Calculated properties

With PBEsol, we obtain for AlGa3O6 [Cm] (+2% biaxial strain in the (010) plane) a unit-cell edge length a of 12.39 Å, a lattice constant b of 2.976 Å, a c lattice constant of 5.892 Å, a mass density of 5.231 g/cm3, an avg. NN distance r_NN of 1.876 Å and a shortest O–neighbor distance in the first coordination shell of 1.844 Å.
With PBE+D3(BJ), we obtain for AsTaF8 [Cmmm] a unit-cell edge length a of 5.975 Å, a lattice constant b of 7.460 Å, a c lattice constant of 6.821 Å, a mass density of 4.455 g/cm3 and an avg. NN distance r_NN of 1.905 Å.
Calculations on HfO8TiZr2 [Cmm2] with r2SCAN yield a unit-cell edge length a of 6.764 Å, a lattice constant b of 6.774 Å, a c lattice constant of 6.356 Å, a mass density of 6.122 g/cm3, an avg. NN distance r_NN of 2.023 Å and a shortest O–neighbor distance in the first coordination shell of 1.980 Å.
With PBE, we obtain for ordered HgS0.5Se0.5 [P3m1] (-0.75% equibiaxial strain in (0001)) a unit-cell edge length a of 4.303 Å, a c lattice constant of 7.144 Å, a mass density of 7.423 g/cm3, an avg. NN distance r_NN of 2.623 Å, a shortest Se–neighbor distance in the first coordination shell of 2.682 Å and a d_max from Se to its first coordination shell of 2.714 Å.
When YNbO4 (C2/c) is measured, the density is 5.52 g/cm³. With r2SCAN, we obtain for YNbO4 (yttrium niobate) [P21] a unit-cell edge length a of 5.196 Å, a lattice constant b of 5.193 Å, a c lattice constant of 5.380 Å, a mass density of 5.676 g/cm3, a conventional unit cell angle β of 97.84 ° and a d_max from O to its first coordination shell of 2.405 Å.
Calculations on AlBN2 [Amm2] (under 1 GPa pressure) with rev-vdW-DF2 yield a unit-cell edge length a of 5.470 Å, a lattice constant b of 2.783 Å, a c lattice constant of 15.08 Å, a mass density of 2.856 g/cm3, an avg. NN distance r_NN of 1.572 Å and a shortest N–neighbor distance in the first coordination shell of 1.425 Å.
Calculations on HfZrO4 [R-3m] (at 2 GPa) with PBEsol yield a unit-cell edge length a of 3.563 Å, a c lattice constant of 17.46 Å, a mass density of 8.662 g/cm3, an avg. NN distance r_NN of 2.177 Å, a shortest O–neighbor distance in the first coordination shell of 2.173 Å and a d_max from O to its first coordination shell of 2.191 Å.
Calculations on Cd4SSeTe2 [Pm] (-2.4% equibiaxial strain in (001)) with PBEsol yield a unit-cell edge length a of 7.035 Å, a lattice constant b of 4.295 Å, a c lattice constant of 7.824 Å, a mass density of 5.730 g/cm3, an avg. NN distance r_NN of 2.611 Å and a shortest Cd–neighbor distance in the first coordination shell of 2.507 Å.
Calculations on BaHfO6SrTi [F-43m] with r2SCAN yield a unit-cell edge length a of 8.095 Å, a mass density of 6.853 g/cm3 and an avg. NN distance r_NN of 2.160 Å.
With PBEsol, we obtain for Mn3FeNi4 [P4/mmm] (+1% biaxial strain in the (001) plane) a unit-cell edge length a of 2.725 Å, a c lattice constant of 12.54 Å, a mass density of 8.125 g/cm3, an avg. NN distance r_NN of 2.481 Å, a shortest Ni–neighbor distance in the first coordination shell of 2.469 Å and a d_max from Ni to its first coordination shell of 2.725 Å.
Measurements on unstrained BaTiO3 (R3m) find a = 5.655, c = 6.955 Å (diffraction). Measurements on unstrained BaTiO3 (phase not stated) find a density of 5.9 g/cm³ (described as isotropic). Calculations on rhombohedral BaTiO3 [R3m] (+1% biaxial strain in the (0001) plane) with PBE yield a unit-cell edge length a of 5.806 Å, a c lattice constant of 7.081 Å, a mass density of 5.620 g/cm3, an avg. NN distance r_NN of 2.056 Å, a shortest Ti–neighbor distance in the first coordination shell of 1.870 Å and a d_max from Ti to its first coordination shell of 1.870 Å.
With PBEsol, we obtain for KO6ScTi2 [Pmm2] a unit-cell edge length a of 3.423 Å, a lattice constant b of 7.475 Å, a c lattice constant of 4.808 Å, a mass density of 3.722 g/cm3 and an avg. NN distance r_NN of 1.947 Å.